Calculated properties

1. SrTiNiAs2 (No. 119): r2SCAN lowest optical phonon frequency at Γ (imaginary shown as negative) 85.78 cm^-1
2. AuRhTe2 (No. 166): MS1 average DOS within approximately ±0.2 eV of the Fermi level 0.130 states/eV per atom
3. silver gallium ditelluride (AgGaTe2) (No. 122): r2SCAN computed band gap E_g 0.7 eV; vs experiment: band gap = 1.32 eV
4. BaAu2SiSe4 (No. 23): PBEsol effective mass of electrons 0.25 m_e
5. Ba2CuTeO6 (I4/mmm): LDA average DOS within approximately ±0.2 eV of the Fermi level 0.230 states/eV per atom, electron spin polarization in an energy window around E_F -17.15 %, largest on-site spin moment 0.368 μ_B
6. LuCo (P21/m): LDA average DOS within approximately ±0.4 eV of the Fermi level 1.089 states/eV per atom
7. NaSrInF6 (No. 149), 7.5 GPa: optB88-vdW mean atomic volume 14 Å3/atom
8. Pd6In3Hf2Ga (Cmmm): MS0 mean atomic volume 17 Å3/atom
9. ordered SrMg0.5Zn0.5 (No. 123), [100], [001] shear strain component = +2.25%: r2SCAN (remark: without LO-TO splitting) highest Γ-point phonon frequency 168 cm^-1
10. ordered In0.4Al0.6P (No. 119), 1 GPa: PBEsol mean atomic volume 22 Å3/atom
11. calcium iron arsenide (CaFe2As2) (No. 164): PBEsol (remark: not the ground state) mean atomic volume 18 Å3/atom
12. GaAl3N4 (P3m1), +2.4% uniaxial strain along [0001]: PET-MAD-S 1.6 (machine-learned potential) mean atomic volume 11 Å3/atom
13. zirconium(IV) carbide (ZrC) (No. 191): r2SCAN (remark: without LO-TO splitting) highest Γ-point phonon frequency 660 cm^-1
14. Mg4Cd2Te5Se (No. 1): PBEsol+D3 (remark: doubtful: it includes the strain energy of another functional's geometry) formation energy -0.7 eV per atom
15. lithium hexafluorophosphate (LiPF6) (No. 225): RPA@r2SCAN formation energy -2.8 eV per atom; vs experiment: LiPF6 (R-3): formation enthalpy = -2296 kJ/mol, or -2.975 eV/atom (298.15 K)
16. Al3AsSb2 (No. 119), uniaxial strain ε = +1.5% along [001]: r2SCAN+rVV10 computed lowest direct bandgap 1.254 eV
17. MnRu3Ga2 (No. 164): r2SCAN+rVV10 magnetic moment per atom 0.4 Bohr magnetons per atom
18. Cu2HgTiTe4 (No. 121): HSE06 computed lowest direct bandgap 0.948 eV
19. ordered Sb2Se0.5Te2.5 (No. 12): rVV10 bulk modulus B 35 GPa
20. Rb2LiIrI6 (No. 164): DD-RSH-CAM computed band gap E_g 3.7 eV
21. Si3As4 (No. 176): r2SCAN lowest optical phonon frequency at Γ (imaginary shown as negative) -119.5 cm^-1
22. Cd3Se2Te (I-4m2): revPBE0 computed band gap E_g 2.0 eV
23. HfZrNi4B4 (No. 65): optB88-vdW average DOS within approximately ±0.2 eV of the Fermi level 0.552 states/eV per atom
24. Y6P3TeS2 (No. 12), [100], [010] shear strain component = +3.38%: r2SCAN (remark: without LO-TO splitting) highest Γ-point phonon frequency 347 cm^-1
25. ordered Ta0.5Nb0.5Mo (No. 12): r2SCAN+D3(BJ)-ATM+SOC formation energy -0.1 eV per atom
26. In2AlNP2 (No. 119): PET-OMAD-S (machine-learned potential) mean atomic volume 20 Å3/atom
27. FeIr4Ge3 (No. 123): LDA magnetic moment per atom 0.4 Bohr magnetons per atom
28. LaNiAs (No. 194): PBEsol lowest optical phonon frequency at Γ (imaginary shown as negative) 65.26 cm^-1
29. NbMoN2 (Pmc21): SevenNet-0 (machine-learned potential) mean atomic volume 11 Å3/atom
30. Co5PtCu6 (No. 189): HSE06 computed band gap E_g 0.0 eV
31. Sr4SeTe3 (Cmmm): WC lowest optical phonon frequency at Γ (imaginary shown as negative) 50.11 cm^-1
32. TaNbW2B2 (No. 6): r2SCAN lattice constant a 4.906 Å, unit-cell parameter b 3.141 Å, c-axis length 5.341 Å, ρ_calc 13.39 g/cm^3, avg. NN distance r_NN 2.179 Å, avg. distance from B to its 6 NNs 2.209 Å